Calculations on CaAl2Ge2 [P-3m1] (+1.6% uniaxial strain along [0001]) with GGA-PBE yield an average Poisson strain of -0.269 %.
Calculations on InGaAl2O6 [R3] (-2.4% biaxial strain in the (0001) plane) with GGA-PBEsol yield a strain energy per atom of 18.57 meV per atom and a mean in-plane stress (negative in compression) of -12.68 GPa.
Calculations on ordered CdS0.25Se0.25Te0.5 [Pm] (under 0.5 GPa pressure) with GGA-PBE yield a cell volume per atom of 31.6 Å³/atom.
With GGA-PBE, we obtain for NaAuTe [P63/mmc] (uniaxial strain ε = +0.5% along [0001]) a unit-cell edge length a of 4.699 Å, a unit-cell parameter c of 8.730 Å, a D_calc of 6.913 g/cc, an avg. NN distance r_NN of 2.969 Å, a minimum distance from Au to its nearest neighbors of 2.713 Å and a longest Au–X distance (X = first-shell neighbor) of 2.713 Å. As measured, unstrained NaAuTe (P63/mmc) has a = 4.567, c = 8.483 Å (diffraction).